Computed values

| compound | space group | lab value | theory | result |
|---|---|---|---|---|
| MgCdPtO4 | Imma | - | HSE06 | theoretical least direct gap 2.67 eV; theoretical band gap with spin-orbit coupling 2.69 eV; theoretical least direct gap with spin-orbit coupling 2.69 eV |
| CuC$_3$H$_6$S$_3$I | P$\bar{1}$ | - | HSE06 | theoretical least direct gap 2.38 eV; theoretical band gap with spin-orbit coupling 2.05 eV; theoretical least direct gap with spin-orbit coupling 2.29 eV |
| CdBiSe$_2$Br | C2/m | - | r²SCAN+rVV10 | theoretical least direct gap 1.66 eV; theoretical band gap with spin-orbit coupling 1.30 eV |
| UTlKCl$_6$ | P$\bar{3}$1c | - | HSE06 | theoretical least direct gap 3.24 eV |
| C$_{38}$H$_{20}$N$_4$O$_2$ | P$\bar{1}$ | - | HSE06 | theoretical least direct gap 1.31 eV; theoretical band gap with spin-orbit coupling 1.29 eV |
| TiTl$_2$Cl$_2$F$_4$ | C2/m | - | HSE06 | theoretical least direct gap 3.84 eV; theoretical band gap with spin-orbit coupling 3.75 eV; theoretical least direct gap with spin-orbit coupling 3.82 eV |
| FeKP$_2$O$_7$ | P2$_1$/c | - | HSE06 | theoretical least direct gap 4.06 eV |
| RuNa$_2$H$_6$ | Cmcm | - | HSE06 | theoretical least direct gap 1.74 eV; theoretical band gap with spin-orbit coupling 1.68 eV |
| VNa$_3$Se$_4$ | P$\bar{4}$3m | - | HSE06 | theoretical least direct gap 2.75 eV; theoretical band gap with spin-orbit coupling 2.57 eV |
| WTi$_2$CaO$_8$ | C2/m | - | r2SCAN | theoretical least direct gap 2.59 eV; theoretical band gap with spin-orbit coupling 2.36 eV |
| CaCsHCl$_2$ | P4/mmm | - | HSE06 | theoretical least direct gap 4.92 eV; theoretical band gap with spin-orbit coupling 4.68 eV |
| elpasolite FeNaRb$_2$F$_6$ | - | - | HSE06 | theoretical least direct gap 5.30 eV |
| Hg$_3$B$_2$O$_6$ | R$\bar{3}$c | - | HSE06 | theoretical least direct gap 4.04 eV; theoretical band gap with spin-orbit coupling 3.92 eV; theoretical least direct gap with spin-orbit coupling 4.04 eV |
| C$_3$H$_6$N$_4$O | P2$_1$/c | - | HSE06 | theoretical least direct gap 6.26 eV; theoretical band gap with spin-orbit coupling 6.21 eV |
| PaSeBr$_2$ | P2$_1$/m | - | r²SCAN+rVV10 | theoretical least direct gap 0.79 eV; theoretical band gap with spin-orbit coupling 0.63 eV |
| C21H16O | P-1 | - | HSE06 | theoretical least direct gap 3.55 eV; theoretical band gap with spin-orbit coupling 3.44 eV |
| CrP$_2$O$_6$ | C2/c | - | r²SCAN+U | theoretical least direct gap 1.75 eV |
| C$_{14}$H$_{32}$MgN$_{10}$O$_{16}$ | P$\bar{1}$ | - | HSE06 | theoretical least direct gap 3.32 eV; theoretical band gap with spin-orbit coupling 3.32 eV |
| NpCd$_2$CsBr$_8$ | P$\bar{3}$ | - | r²SCAN+rVV10 | theoretical least direct gap 1.89 eV; theoretical band gap with spin-orbit coupling 1.86 eV |
| BaGe2O5 | Cmce | - | HSE06 | theoretical least direct gap 3.91 eV; theoretical band gap with spin-orbit coupling 3.91 eV |
| K3(B12H12)I | R-3m | - | HSE06 | theoretical least direct gap 5.92 eV; theoretical band gap with spin-orbit coupling 5.65 eV; theoretical least direct gap with spin-orbit coupling 5.69 eV |
| CaMnGe | P4/nmm | - | GW (G0W0 from HSE06) | theoretical least direct gap 0.76 eV; theoretical band gap with spin-orbit coupling 0.72 eV; quasiparticle weight at valence top 0.74; quasiparticle weight at conduction bottom 0.75 |
| In$_2$BaO$_4$ | P2$_1$/m | In2BaO4 (monoclinic, P21/c): band gap 2.8 eV (powder, diffuse reflectance) | HSE06 | theoretical least direct gap 3.81 eV; theoretical band gap with spin-orbit coupling 3.70 eV |
| Zn2(O2)F4 | C2/m | - | HSE06 | theoretical least direct gap 4.77 eV |
| Pb5Te4S | R-3m | - | HSE06 | theoretical least direct gap 1.02 eV; theoretical band gap with spin-orbit coupling 0.15 eV; theoretical least direct gap with spin-orbit coupling 0.15 eV |
| C$_{12}$H$_{18}$O$_7$ | P$\bar{1}$ | - | HSE06 | theoretical least direct gap 5.52 eV; theoretical band gap with spin-orbit coupling 5.52 eV |
| V$_2$TiMnO$_6$ | P1 | - | HSE06 | theoretical least direct gap 2.34 eV |
| Fr2TlYbF6 | Fm-3m | - | HSE06 | theoretical least direct gap 4.76 eV |
| ordered SrSe$_{0.25}$S$_{0.75}$ | C2/m | - | GW (G0W0 from r²SCAN) | theoretical least direct gap 4.58 eV; quasiparticle weight at valence top 0.79; quasiparticle weight at conduction bottom 0.82; theoretical band gap with spin-orbit coupling 4.15 eV; theoretical least direct gap with spin-orbit coupling 4.53 eV |
| MoMgPoO$_6$ | P2$_1$2$_1$2 | - | HSE06 | theoretical least direct gap 4.31 eV; theoretical band gap with spin-orbit coupling 4.04 eV; theoretical least direct gap with spin-orbit coupling 4.14 eV |
| Eu$_2$SrI$_6$ | P$\bar{3}$1m | - | HSE06 | theoretical least direct gap 3.43 eV; theoretical band gap with spin-orbit coupling 3.08 eV |
| WMg$_2$Li$_3$O$_6$ | C2/m | - | HSE06 | theoretical least direct gap 1.86 eV |